* BaSrO$_{2}$ (Fd-3m): hybrid DFT (HSE06) computed minimum vertical gap between the valence and conduction bands 3.86 eV
* DyLuS$_{3}$ (R32): hybrid DFT (HSE06) (remark: 4f levels left out) computed minimum vertical gap between the valence and conduction bands 3.64 eV
* Li3PSe4 (I-43m): HSEsol computed minimum vertical gap between the valence and conduction bands 1.54 eV, D$_{calc}$ 3.81 g/cm³, decomposition energy ΔE$_{d}$ (compound minus competing phases) 54 meV atom⁻¹
* Mn$_{2}$TaMoO$_{6}$ (R3): r²SCAN+U computed minimum vertical gap between the valence and conduction bands 3.28 eV
* cubic perovskite KTaO$_{3}$: r²SCANh computed minimum vertical gap between the valence and conduction bands 4.07 eV, D$_{calc}$ 7.06 g/cm³, decomposition energy ΔE$_{d}$ (compound minus competing phases) -86 meV atom⁻¹ [lab value: smallest direct gap = 4.35 eV (single crystal, spectroscopic ellipsometry), density = 7.012 g/cm³ (cubic perovskite)]
* Rb$_{2}$TeBr$_{2}$Cl$_{4}$ (I4/m): HSEsol computed minimum vertical gap between the valence and conduction bands 3.33 eV, computed energy gap including spin-orbit interaction 2.85 eV, D$_{calc}$ 3.50 g/cm³, decomposition energy ΔE$_{d}$ (compound minus competing phases) 1 meV atom⁻¹
* Li$_{2}$CuF$_{4}$ (C2/m): DFT (r2SCAN) computed minimum vertical gap between the valence and conduction bands 1.60 eV
* MgBeO$_{2}$ (I-42d): DFT (r2SCAN) computed minimum vertical gap between the valence and conduction bands 5.55 eV
* X1-Pr$_{2}$SiO$_{5}$: hybrid DFT (HSE06) (remark: 4f levels left out) computed minimum vertical gap between the valence and conduction bands 6.35 eV
* CoP$_{2}$I$_{6}$ (C2/c): r²SCAN+U+rVV10 computed minimum vertical gap between the valence and conduction bands 1.29 eV
* ScAl$_{3}$CO$_{4}$ (R3m): hybrid DFT (HSE06) computed minimum vertical gap between the valence and conduction bands 0.48 eV
* Cd$_{3}$Te$_{2}$Cl$_{2}$ (I2$_{1}$3): hybrid DFT (HSE06) computed minimum vertical gap between the valence and conduction bands 2.58 eV